Compound; Symmetry; Functional; Remark; Enthalpy of formation [eV/atom]; measured
ordered Hf₀.₂₅Zr₀.₇₅Se₂; P4̄m2; DFT-PBEsol; doubtful: it includes the strain energy of another functional's geometry; -1.12; -
In₈N₇Sb; Cm; DFT-PBE; -; 0.25; -
rock salt ZrC; -; rev-vdW-DF2; -; -1.00; formation enthalpy -0.956 eV/atom (298 K)
LaYLu₂O₆; P3̄m1; DFT-r2SCAN; doubtful: it includes the strain energy of another functional's geometry; -3.80; -
AgSbO₃; R3̄c; DFT-PBE; doubtful: it includes the strain energy of another functional's geometry; -0.80; -
SiGeO4; Cmmm; DFT-PBE; -; -2.09; -
SnTaSeTe₃; P3m1; rev-vdW-DF2; -; -0.16; -
TiCo; Pm-3m; DFT-PBEsol; not the ground state; -0.41; formation enthalpy -82.6 kJ/mol (298 K, direct synthesis calorimetry)
Hf₅CN₄; R3̄m; DFT-PBEsol; doubtful: it includes the strain energy of another functional's geometry; -1.87; -
GeBiGaS₄; R3m; MACE-MPA-0 (machine-learned potential); doubtful: it includes the strain energy of another functional's geometry; -0.32; -
WVO₄; Cmmm; DFT-r2SCAN; doubtful: it includes the strain energy of another functional's geometry; -2.40; -
ordered LiCl₀.₇₅Br₀.₂₅; P4/mmm; DFT-PBE; doubtful: it includes the strain energy of another functional's geometry; -1.54; -
GeOHCl; Pmm2; SevenNet-0 (machine-learned potential); -; -0.85; -
TlScTe₂; R3̄m; DFT-PBEsol; doubtful: it includes the strain energy of another functional's geometry; -0.87; -
ordered Hf₀.₇₅Ti₀.₂₅N; Pm3̄m; DFT-PBEsol; -; -1.96; -
ordered Al₀.₅InGa₀.₅O₃; R3; SevenNet-l3i5 (machine-learned potential); -; -1.95; -
BiTaO4; Cmmm; MACE-MPA-0+D3(BJ) (machine-learned potential); -; -2.32; -
CuCrO₂; C2/m; DFT-PBEsol; -; -1.45; CuCrO2 (delafossite 3R, R-3m): formation enthalpy -670.8 kJ/mol (powder, 298 K, third-law analysis of literature emf data with measured heat capacity)
AgCoAsO4; P21/c; PBE+U; -; -1.35; -
SbGaAl₂N₄; Pm; WC; doubtful: it includes the strain energy of another functional's geometry; -0.52; -
Ag2CuSn; Pmm2; rev-vdW-DF2; doubtful: it includes the strain energy of another functional's geometry; 0.13; -
HgZnSe2; P63mc; DFT-PBE; -; -0.42; -
PtCuGe₂; Pnnm; DFT (LDA); doubtful: it includes the strain energy of another functional's geometry; -0.26; -
In₂GaAl₃Sb₆; Cm; DFT-PBE; -; -0.14; -